r²SCAN gives TiW4Si3 [I4/mcm] a volume per atom of 14.2 Å3/atom.
PBEsol gives V5Si3 [P63/mcm] a volume per atom of 12.9 Å3/atom. In the lab, V5Si3 (I4/mcm) shows a volume of 13.21 Å³/atom (diffraction).
r2SCAN+rVV10 gives Ti2OSe2 [P-3m1] a volume per atom of 17.0 Å3/atom.
r²SCAN predicts that Ag3Mn(NO3)F6 [P1] has a volume per atom of 13.3 Å3/atom.
r2SCAN+U gives CaFeRuO4 [Pnma] a volume per atom of 10.8 Å3/atom.
r²SCAN predicts that LiMnSe2 [Pbcn] has a volume per atom of 18.4 Å3/atom.
r²SCAN gives AgIr2O5 [Pmma] a volume per atom of 11.8 Å3/atom.
r²SCAN predicts that Mn3Cu4Si [C2] has a volume per atom of 12.6 Å3/atom.
r²SCAN gives Sb2Si3S6 [P-1] a volume per atom of 29.5 Å3/atom.
r²SCAN predicts that Li2GeIrO6 [P2/c] has a volume per atom of 10.0 Å3/atom.
r²SCAN gives Li2O2 [C2/m] a volume per atom of 8.8 Å3/atom. Experiment gives Li2O2 (P63/mmc) a volume of 8.37 Å³/atom (diffraction).
HSE06 predicts that GeS2 [I41/a] has a volume per atom of 63.5 Å3/atom. When GeS2 (I-42d) is measured, the volume is 22.88 Å³/atom (diffraction).